Simulation summary

* Au2Ga intermetallic [I4/mmm, #139]: MACE-MPA-0 (machine-learned potential) (remark: doubtful: it relaxed to a cell whose proportions differ from the given one's by over 8%) volume 18 Å³ per atom; vs lab value: Au2Ga (Cmc21): volume 16.81 Å³/atom (diffraction)
* wurtzite AlP [P63mc, #186], (11-20) biaxial strain, ε_∥ = -3.6%, ε_⊥ = 0: WC electron effective mass 0.32 electron masses